Computed values

| crystal | symmetry | system | theory | remark | result | experiment |
|---|---|---|---|---|---|---|
| orthorhombic zinc monoantimonide | - | - | vdW-DF3-opt2 | - | longitudinal elastic wave velocity 3.77 km/s; transverse speed of sound 2.16 km/s; TD 244 K | longitudinal speed of sound = 3.91 km/s (at room temperature, from ultrasonic elastic constants), transverse speed of sound = 2.245 km/s (300 K, Hill average of the ultrasonic elastic constants of Balazyuk et al.), Debye temperature = 248 K (orthorhombic ZnSb, single crystal, calorimetric, heat capacity) |
| rock-salt lithium chloride | Fm-3m | - | MS2 | - | second-order elastic constant C33 63.2 GPa; second-order elastic constant C44 28.5 GPa; second-order elastic constant C66 28.5 GPa | C44 = 24.9 GPa (300 K) |
| half-Heusler titanium nickel tin | - | - | HSE06+D3 | - | computed minimum direct energy gap 1.62 eV | - |
| rock-salt cerium monosulfide | - | - | revPBE | - | lattice parameter along the a axis 5.740 Å | a = 5.778 Å (cubic) |
| Mn3B4 | Immm | - | vdW-DF-cx | - | formation energy -0.44 eV/atom | formation enthalpy = -236.4 kJ/mol (orthorhombic, 298 K) |
| cubic potassium hexaboride (KB6) | Pm-3m | - | r2SCAN0 | - | lattice parameter along the a axis 4.199 Å | a = 4.233 Å (cubic) |
| hcp Zn | P63/mmc | - | revPBE+D3 | without LO-TO splitting | highest-frequency Γ mode without LO–TO splitting 192 cm-1 | highest zone-centre phonon = 4.57 THz (hcp, 80 K, Γ3+ mode) |
| orthorhombic ZrPt | Cmcm | - | revPBE | - | formation energy -1.10 eV/atom | formation enthalpy = -0.99 eV/atom |
| tetragonal thallium selenoiodide (Tl6SeI4) | P4/mnc | on the r2SCAN+rVV10 structure | G0W0@PBE | - | computed minimum direct energy gap 2.29 eV | band gap = 1.86 eV (tetragonal, direct) |
| chalcopyrite AgGaS2 | I-42d | - | rVV10 | - | longitudinal elastic wave velocity 4.40 km/s; transverse speed of sound 2.01 km/s; TD 238 K | Debye temperature = 255 K (T -> 0 K) |
| CsCl-type rhodium aluminide | - | - | revPBE | - | average volume per atom 13.7 A^3/atom | - |
| cubic mercury telluride | F-43m | - | PBE0 | without LO-TO splitting | highest-frequency Γ mode without LO–TO splitting 100 cm-1 | HgTe (zinc blende, F-43m): highest zone-centre phonon = 116 cm⁻¹ (film, 1.5 K, resonant Raman scattering) |
| rhombohedral chromium(III) sulfate (Cr2(SO4)3) | R-3 | - | RPBE | in its own antiferromagnetic order | net spin moment 0.00 μ_B/atom | - |
| Sc5Sn3 | P63/mcm | - | r2SCAN+D3 | - | average volume per atom 23.0 A^3/atom | volume = 22.85 Å³/atom (diffraction) |
| orthorhombic zinc silicon nitride | Pna21 | - | optB86b-vdW | - | formation energy -0.92 eV/atom | - |
| strontianite (strontium carbonate) | Pnma | - | PBE+D3 | - | polycrystalline shear modulus G 30.8 GPa; E_iso 79.0 GPa; ν (polycrystalline) 0.284; second-order elastic constant C11 73.6 GPa; second-order elastic constant C12 31.7 GPa; second-order elastic constant C13 41.5 GPa | shear modulus = 32 GPa (strontianite (aragonite type), single crystal, 298 K, aggregate from single-crystal stiffnesses, Brillouin spectroscopy) |